{"compound": "MnO2", "space_group": "P42nm", "method": "PBEsol+U", "volume per atom [A^3/atom]": 9.4, "expt.": "MnO2 (P42/mnm): volume 9.26 Å³/atom (diffraction)"}
{"compound": "Ba2FeNbO6", "space_group": "P4/mmm, No. 123", "method": "r2SCAN+rVV10", "remark": "not the ground state", "average DOS within approximately ±0.2 eV of the Fermi level [states/eV per atom]": 0.137, "DOS spin polarization near EF [%]": -49.10, "highest spin moment of any atom [μ_B]": 3.995}
{"compound": "NaAgSe", "space_group": "I4/mmm, No. 139", "method": "MACE-MPA-0 (machine-learned potential)", "remark": "without LO-TO splitting", "highest-frequency Γ mode without LO–TO splitting [1/cm]": 244}
{"compound": "Zn2CdGa2GeO8", "space_group": "Cm", "system": "-0.5% uniaxial strain along [010]", "method": "HSE06@PBE", "theoretical Eg^dir [eV]": 2.305}
{"compound": "PbSi4C5", "space_group": "R3m, No. 160", "method": "DFT (PBE)", "lattice constant a [Å]": 3.219, "unit cell dimension c [Å]": 39.97, "volumetric mass density [g/cm3]": 5.272, "mean nearest-neighbour (NN) spacing [Å]": 1.913}
{"compound": "Ta3NbO10", "space_group": "Cm, No. 8", "system": "(100)-plane biaxial strain: +1.5%", "method": "DFT (PBEsol)", "remark": "doubtful", "electron effective mass [m_0]": 0.46}
{"compound": "HfSnO4", "space_group": "Cmmm, No. 65", "system": "uniaxial strain ε = -0.5% along [001]", "method": "PET-OMat-S (machine-learned potential)", "remark": "without LO-TO splitting", "highest-frequency Γ mode without LO–TO splitting [1/cm]": 738}
{"compound": "In3AlAs4", "space_group": "Cm, No. 8", "system": "(001)-plane biaxial strain: -1.5%", "method": "DFT (PBEsol)", "theoretical Eg^dir [eV]": 0.152}
{"compound": "wurtzite BeS", "method": "DFT-LDA", "remark": "doubtful: it includes the strain energy of another functional's geometry", "E_f [eV/atom]": -1.20, "expt.": "BeS (F-43m): formation enthalpy -233 kJ/mol (298 K, thermochemical tables)"}
{"compound": "MgNiTi4O8", "space_group": "F-43m, No. 216", "method": "PET-OMat-S (machine-learned potential)", "remark": "without LO-TO splitting", "highest-frequency Γ mode without LO–TO splitting [1/cm]": 607}
{"compound": "CsScCl4", "space_group": "P42/nmc, No. 137", "system": "+2% equibiaxial strain in (001), other strain components zero", "method": "rev-vdW-DF2", "directionally averaged hole effective mass (harmonic mean) [m_0]": 2.142}
{"compound": "HfZrSe4", "space_group": "P-3m1, No. 164", "method": "PET-OMAD-S+D3(BJ) (machine-learned potential)", "lowest ω_opt(Γ) (< 0 if imaginary) [1/cm]": 35.66}